Computed values

## triclinic C₄H₆N₂O₄ (P-1), at a pressure of 2 GPa
rVV10 results
calculated band gap Eg: 2.89 eV

## tetragonal Mg₃BN₃ (magnesium boronitride) (P4/mmm), biaxial ε∥ = +1%, (001) plane
HSE12s results
calculated band gap Eg: 1.26 eV

## SnPbCd2Br4I4 (P-1), +2.25% biaxial strain in the (100) plane, other dimensions held
HSE06 results
calculated band gap Eg: 2.92 eV

## trigonal Ag₃Cu₄Sn₃ (P3m1)
OFR2 results
calculated band gap Eg: 0.00 eV

## orthorhombic Mg₃NbO₄ (Cmmm)
revTPSS results
remark: doubtful: a missing or small moment may come from starting with too little spin, or none
calculated band gap Eg: 0.00 eV

## trigonal In₃NP₂ (P3m1), under biaxial strain of +1.6% in the (0001) plane, other dimensions fixed
HSE06 results
calculated band gap Eg: 0.00 eV

## CdZn4S3Te2 (Imm2)
TPSSh results
calculated band gap Eg: 1.42 eV

## rhombohedral COTe (R3m)
PBEsol+D3 results
calculated band gap Eg: 2.49 eV

## triclinic Al₂C₆Cl₁₀N₂S₄ (P-1), at a pressure of 6 GPa
OFR2 results
calculated band gap Eg: 0.97 eV

## Sn3Pt2Se10 (P-3m1), +2% biaxial strain in the (0001) plane
mBEEF results
calculated band gap Eg: 0.00 eV

## monoclinic Mo₇W₅ (P2/m), biaxial ε∥ = -1%, (001) plane
r2SCAN results
calculated band gap Eg: 0.00 eV

## hexagonal AgBr (silver monobromide) (P6₃mc), at a pressure of 3 GPa
HSE06 results
calculated band gap Eg: 2.14 eV
expt.: AgBr (phase not stated) at ambient pressure: band gap = 2.7 eV (single crystal, 4.2 K, indirect)

## orthorhombic BrH₃Pb (Cmc2₁)
rev-vdW-DF2 results
calculated band gap Eg: 3.15 eV

## triclinic C₁₀H₁₀Cl₂HgN₆O₂ (P-1)
r2SCAN+D3(BJ) results
calculated band gap Eg: 2.63 eV

## tetragonal InIr₄TlU₄ (P4/m), under biaxial strain of +2.25% in the (001) plane, other dimensions fixed
PBEsol results
calculated band gap Eg: 0.00 eV

## rhombohedral Ba₂BiBr (R-3m)
DD-RSH-CAM results
calculated band gap Eg: 1.62 eV

## tetragonal F₄La₂SrTe₂ (I4/mmm)
HSE06 results
calculated band gap Eg: 1.25 eV

## WSBr4 (P-1), at 2 GPa
DD-r2SCANH results
calculated band gap Eg: 2.32 eV

## trigonal Ca₂MnS₃ (P-3m1)
HSE06 results
remark: not the ground state
calculated band gap Eg: 2.31 eV

## tetragonal Cu₂GeTe₄Zn (I-42m), under biaxial strain of +1% in the (110) plane, other dimensions fixed
mBJ results
calculated band gap Eg: 0.00 eV

## monoclinic BiMn₂Na₃O₆ (C2), under biaxial strain of +2.25% in the (001) plane, other dimensions fixed
HSE06 results
calculated band gap Eg: 2.29 eV

## trigonal CsNO₂ (caesium nitrite) (P3₁21)
HSE06 results
calculated band gap Eg: 4.35 eV

## Cu2CdGeS4 (P1)
HSE06 results
calculated band gap Eg: 1.57 eV
expt.: Cu2CdGeS4 (orthorhombic wurtzite-like, Pmn21): band gap = 2.05 eV (quoted from earlier experiment)

## cubic IrNV₃ (Pm-3m), using the Fe₃IrN cell parameters
r2SCAN results
calculated band gap Eg: 0.00 eV

## VW4Ge3 (I4/mcm), +1.5% biaxial strain in the (001) plane, other dimensions held
r2SCAN results
calculated band gap Eg: 0.00 eV

## ZrSn2S4Se2 (C2/m), +1.5% biaxial strain in the (001) plane
r2SCAN0 results
calculated band gap Eg: 2.03 eV

## monoclinic Bi₂O₈PTa (P2/c)
LC-ωPBE results
calculated band gap Eg: 10.29 eV

## tetragonal Br₅In₂K₃ (I4/mmm), biaxial ε∥ = -3.6%, (100) plane
evGW@r2SCAN results
calculated band gap Eg: 3.06 eV

## triclinic AuBiS (P1), using the CuBiS cell parameters
HSE06 results
remark: doubtful
calculated band gap Eg: 0.27 eV

## triclinic O₁₇Ti₉ (P-1), biaxial ε∥ = -1%, (010) plane
HISS results
calculated band gap Eg: 0.00 eV

## TaFe3 (Fm-3m)
LDA results
calculated band gap Eg: 0.00 eV

## monoclinic Bi₂LiNaSe₄ (P2/m)
GW (G₀W₀@r2SCAN) results
calculated band gap Eg: 1.79 eV